orthorhombic SnGa2Al2Ca2Ge in Cmm2, 2 + 2 superlattice | DFT-PBEsol | theoretical band gap 0.00 eV
hexagonal MoCrAs4 in P-6m2, 1 + 1 superlattice | DFT-HSE06 | theoretical band gap 0.00 eV
trigonal Sr2Ag2PBi in P3m1 | DFT (LDA) | theoretical band gap 0.00 eV
tetragonal Ni2YbAs2 in I4/mmm | SCAN (remark: 4f levels left out) | theoretical band gap 0.00 eV
trigonal Mo2CrTiC2N2 in P-3m1, 2 + 2 superlattice | DFT-HSE06 | theoretical band gap 0.00 eV
monoclinic Sn2AuCuCa in P2/m, 1 + 1 superlattice | HSE12s | theoretical band gap 0.00 eV
α-cristobalite GeO2 in P4_12_12 | DFT-HSE06 | theoretical band gap 5.55 eV; vs expt.: GeO2 (rutile, P42/mnm): optical gap = 5.35 eV (direct-allowed transition)
orthorhombic ZnMgSrBaN in Pmm2, 2 + 2 superlattice | HSE12 | theoretical band gap 0.00 eV
hexagonal ZnS | mTASK | theoretical band gap 4.14 eV; vs expt.: band gap = 3.87 eV
tetragonal GaAuS2 in I-42d | DFT-HSE06 | theoretical band gap 0.88 eV
rhombohedral Pt3Ni3Mo2 in R-3m, 2 + 2 superlattice | DFT-HSE06 | theoretical band gap 0.00 eV
tetragonal MoSnO4 in I4_1md | DFT-PBEsol | theoretical band gap 0.00 eV
CdHgSe2 in P-4m2, 3 + 3 superlattice | DFT-r2SCAN (remark: doubtful: the gap is so narrow that the bands may be crossed or inverted) | theoretical band gap 0.07 eV
tetragonal TiGeO4 in I4_1/a | PBEsol0 | theoretical band gap 4.99 eV
cubic AlZr3C in Pm-3m | OFR2 | theoretical band gap 0.00 eV
cubic Ir3Nb in Pm-3m | DFT-r2SCAN | theoretical band gap 0.00 eV